crystal	symmetry	case	functional	remark	result	lab value
monoclinic Ti₃MoAl₄	C2	-	PBEsol	without LO-TO splitting	highest-frequency Γ mode without LO–TO splitting 400 1/cm	-
monoclinic MgCdTeS	Pm	sheared by +5.4% between the [001] and [010] axes	evGW0@r2SCAN	-	calculated band gap Eg 2.3 eV	-
cubic Ta₂WCu	Fm3̄m	-	SevenNet-0 (machine-learned potential)	-	volume 16 Å3/atom	-
monoclinic MoP₂	C2/m	-	PET-OMAD-S (machine-learned potential)	-	formation energy from the elements -0.6 eV atom⁻¹	-
tetragonal Ag₈Al	I4/mmm	-	r2SCAN+SOC	-	electronic DOS in a window of about ±0.2 eV centered on the Fermi energy 0.264 states/eV per atom	-
rhombohedral InS	R3̄m	-	LDA	-	calculated Eg (direct) 0.527 eV	InS (β, orthorhombic): smallest direct gap 2.58 eV
tetragonal Ag₂ZnIn	I4̄m2	-	PBEsol	without LO-TO splitting	highest-frequency Γ mode without LO–TO splitting 162 1/cm	-
monoclinic Sr₂IrZn	Cm	-	PBEsol	-	electronic DOS in a window of about ±0.4 eV centered on the Fermi energy 0.583 states/eV per atom	-
orthorhombic B₄PAsSb₂	Pmm2	-	r2SCAN+D4	-	volume 15 Å3/atom	-
TlSe-type InGaTe₂	I4/mcm	-	PET-OMAD-S (machine-learned potential)	without LO-TO splitting	highest-frequency Γ mode without LO–TO splitting 212 1/cm	-
monoclinic NbSe₂Cl₂	C2/m	-	HSE06+D3	-	calculated band gap Eg 1.7 eV	-
tetragonal BaLaZr₂O₅	P4/mmm	-	MACE-MPA-0 (machine-learned potential)	-	incompressibility 130 GPa	-
hexagonal Zn₄InGaO₇	P6₃/mmc	-1.2% (112̄0) biaxial strain	PBEsol	-	volume 12 Å3/atom	-
monoclinic Co₅Ir	C2/m	-	r2SCAN	doubtful	volume 12 Å3/atom	-
NiAg3	P4/mmm	-	PBEsol	-	volume 15 Å3/atom	-
monoclinic TiAlTa₂C₄	P2/m	-	vdW-DF2	-	electronic DOS in a window of about ±0.2 eV centered on the Fermi energy 0.232 states/eV per atom	-
tetragonal HgZnSe₂	I4̄2d	-	SCAN+rVV10	-	formation energy from the elements -0.5 eV atom⁻¹	-
orthorhombic InNbO₄	Cmmm	-	r2SCAN	-	formation energy from the elements -2.5 eV atom⁻¹	-
AuBiO2	C2/m	-	PBEsol	-	ε∞ (isotropic average) 7.214; n∞ (orientational average) 2.686	-
M-type LuTaO4	C2/c	-0.5% uniaxial strain along [001]	optPBE-vdW	-	volume 12 Å3/atom	unstrained LuTaO4 (P2/c): volume 11.92 Å³/atom (diffraction)
SrPdSb	P-6m2	-	PBEsol	without LO-TO splitting	highest-frequency Γ mode without LO–TO splitting 197 1/cm	-
trigonal SrCaLi₂Sn₂	P3̄m1	-	HSE06	-	lowest optical-branch frequency at the BZ center (negative for an imaginary mode) 66.48 1/cm	-
rhombohedral GaSbO₃	R3m	pressurized to 1.5 GPa	PBEsol	without LO-TO splitting	highest-frequency Γ mode without LO–TO splitting 670 1/cm	-
hexagonal CuS	P6₃mc	-2.4% (0001) biaxial strain	r2SCAN	-	lowest optical-branch frequency at the BZ center (negative for an imaginary mode) 28.45 1/cm	-
SrCdOTe	Cmc21	-	MACE-MPA-0+D3(BJ) (machine-learned potential)	-	elastic-constant Debye temperature TD 223.6 K	-
Zn3MoO6	R3	-	PBEsol	-	incompressibility 108 GPa	-
TiNb2Ru	F-43m	at 9 GPa	r2SCAN	-	lowest optical-branch frequency at the BZ center (negative for an imaginary mode) 199.2 1/cm	-
Ca3AuAl3Si2	P-62m	on the lattice of Ca3NiAl3Si2	WC	-	electronic DOS in a window of about ±0.2 eV centered on the Fermi energy 0.229 states/eV per atom	-
rhombohedral La₂SeF₂Cl₂	R3̄m	+2.4% strain along [11̄00], no Poisson relaxation	r2SCAN+D4	-	calculated band gap Eg 3.1 eV	-
Sr2Al2Si2PN5	P1	-	PBEsol	-	volume 14 Å3/atom	-
tetragonal ZrNbGe₂Sb₂	P4mm	-	LDA	-	electronic DOS in a window of about ±0.2 eV centered on the Fermi energy 0.291 states/eV per atom	-
tetragonal MgCd₂ZnS₄	P4̄2m	-	r2SCAN	-	average electron effective mass 0.20 mₑ	-